Simulation summary

Formula	Symmetry	Case	Functional	Remark	Result	observed
Ni6Cu2Zn	Fmmm	-	r2SCAN	-	density of states N(E) averaged over approximately E_F ± 0.2 eV 1.010 states/eV per atom; spin polarisation near the Fermi level -67.05 %; G_Hill 80.96 GPa; Young's modulus (Voigt–Reuss–Hill average) 212.5 GPa; largest local spin magnetic moment μ_spin 0.603 Bohr magnetons; ν_VRH 0.312	-
WMo₂Si₂C₅	R3m	-	LDA	-	density of states N(E) averaged over approximately E_F ± 0.2 eV 0.474 states/eV per atom	-
In₇NAs₆	R3m	-	r2SCAN	-	cell volume per atom 26.6 Å³/atom	-
ZnPb₄Se₅	R3̄m	-	GFN1-xTB (tight binding)	-	cell volume per atom 25.2 Å³/atom	-
C₁₈H₁₀Cl₂O₂S₂	P2₁/c	-	HSE06+D3	-	calculated smallest direct gap 1.956 eV	-
Ag₈CuSb₃	P3m1	-	r2SCAN+SOC	-	cell volume per atom 19.8 Å³/atom	-
beta-wolfram	-	-	HSE06	-	cell volume per atom 16.1 Å³/atom	volume 16.42 Å³/atom (diffraction)
Sr₂AuZn₃	Imm2	-	WC	-	E_f -0.34 eV/atom	-
Ta₂Mn₃Al	P4/mmm	under biaxial strain of -1.2% in the (110) plane	PBEsol	-	net magnetization 0.28 μ_B/atom	-
YAgAl	P-62m	-	r2SCAN	-	E_f -0.46 eV/atom	-
Ti₅In₃	P6₃/mcm	-	rev-vdW-DF2	-	density of states N(E) averaged over approximately E_F ± 0.4 eV 1.242 states/eV per atom	-
CaMnPH	P6₃mc	-	r2SCAN	not the ground state; doubtful: it relaxed to a cell whose proportions differ from the given one's by over 8%	density of states N(E) averaged over approximately E_F ± 0.2 eV 0.210 states/eV per atom; spin polarisation near the Fermi level -80.00 %; largest local spin magnetic moment μ_spin 4.275 Bohr magnetons	-
CsTlIn₂ICl₃	Pm	-	PBEsol	-	E_f -1.04 eV/atom	-
InNbO4	P2/c	+0.8% uniaxial strain along [100]	PBEsol	-	hole effective mass (harmonic mean over directions) 1.925 m_0; strain energy per atom 0.288 meV atom⁻¹; uniaxial normal stress (compression negative) 1.091 GPa	-
RuRhNi₂Cu₈	I4/mmm	-	r2SCAN	-	cell volume per atom 11.8 Å³/atom	-
Kr (krypton)	Fm3̄m	-	LDA	-	cell volume per atom 37.8 Å³/atom	-
InGaAl₂O₆	Cm	-	r2SCAN+D3(BJ)	doubtful: it includes the strain energy of another functional's geometry	E_f -2.55 eV/atom	-
SrNiPdGe	P6̄m2	-	PBEsol	-	E_f -0.53 eV/atom	-
FeTi₂Si₂	P4/mbm	under biaxial strain of +0.5% in the (100) plane	BEEF-vdW	-	net magnetization 0.19 μ_B/atom	-
Ag₂HgSnSTe₃	Cm	under biaxial strain of -0.8% in the (010) plane	OFR2	-	cell volume per atom 30.2 Å³/atom	-
Pb3STe2	P-3m1	-	PBEsol	-	E_f -0.42 eV/atom	-
C₁₅H₁₅N₃O₂	P1̄	-	HISS	doubtful	electron effective mass m* 4.38 m_0	-
IrIn₂BiO₈	Cmmm	under biaxial strain of -0.8% in the (001) plane	PBEsol	-	net magnetization 0.12 μ_B/atom	-
LaPdGaSi	Cmcm	-	PBEsol	-	density of states N(E) averaged over approximately E_F ± 0.2 eV 0.525 states/eV per atom; G_Hill 50.33 GPa; Young's modulus (Voigt–Reuss–Hill average) 129.4 GPa; ν_VRH 0.285; isotropic aggregate V_P 4.857 km/s; isotropic aggregate V_S 2.661 km/s	-
RhNi₄Al₅	P3m1	external pressure of 2 GPa	r2SCAN	-	cell volume per atom 12.7 Å³/atom	-
Er₂CF₂	P3̄m1	-	B1WC	-	net magnetization 1.20 μ_B/atom	-
CaAg₆Ge₂	P4/mmm	under biaxial strain of +2% in the (001) plane	HSE12s	-	cell volume per atom 19.9 Å³/atom	-
CdAl₄Sb₄Se	R3m	-2.4% axial strain in the [112̄0] direction	r2SCAN	-	hole effective mass (harmonic mean over directions) 0.225 m_0; strain energy per atom 4.322 meV atom⁻¹; uniaxial normal stress (compression negative) -1.956 GPa	-
Ta₂Zn	Fmmm	+2% axial strain in the [010] direction	LDA	-	density of states N(E) averaged over approximately E_F ± 0.2 eV 0.810 states/eV per atom; average band velocity magnitude at E_F 4.440 10⁵ m/s	-
Mn3Sn2	Pnma	-2.25% biaxial strain in the (001) plane	HSE12	-	density of states N(E) averaged over approximately E_F ± 0.4 eV 0.289 states/eV per atom; spin polarisation near the Fermi level -3.28 %; largest local spin magnetic moment μ_spin 4.411 Bohr magnetons	unstrained Mn3Sn2 (Pnma): ordered moment 2.3 μB (powder, for Mn, neutron diffraction at low temperature)
C₄H₆	C2/m	under biaxial strain of -2.25% in the (001) plane	LDA	-	electron effective mass m* 0.88 m_0	-
YCoMn	Pmma	-	PBEsol+DMFT	-	largest local d moment surviving at long times in the paramagnet 0.573 Bohr magnetons; largest instantaneous d-electron local moment 2.115 Bohr magnetons; mass enhancement factor 1.550	-